EV93 predicts that AcScTeO6 [P312, No. 149] has a me* of 0.62 m_e.

vdW-DF2 gives Cd11InHg4Zn8S24 [P3m1, No. 156] (remark: doubtful: the moment doesn't fit the electron count, so bands are partly filled on this k-mesh) a maximum spin magnetic moment on a single atom of 0.071 μB.

r²SCAN+SOC gives Hg replacing Ag in Ca2AgIn [Fm-3m, No. 225] (substituted fraction x = 1/8) a DOS within ~0.4 eV of EF of 0.575 states/eV per atom.

r²SCAN50 gives 4H-SiC a computed largest energy gap near the Fermi level of 5.801 eV and a computed energy of the lowest unoccupied state relative to the highest occupied state of 5.801 eV. Measurements on it find a band gap of 3.27 eV (4-layer polytype, optical).

r2SCAN gives ZnCdSn6Te8 [I4/mmm] a DOS within ~0.4 eV of EF of 0.178 states/eV per atom.

PBEsol predicts that Y3Cu4Ge4 [Immm] has a cell volume per atom of 17.1 Å³/atom.

HSE06 gives a two-dimensional structure of HfZrNbS6 a workfunction of 5.43 eV.

OFR2 predicts that TiNbCSn [P-3m1] has a DOS within ~0.4 eV of EF of 0.513 states/eV per atom.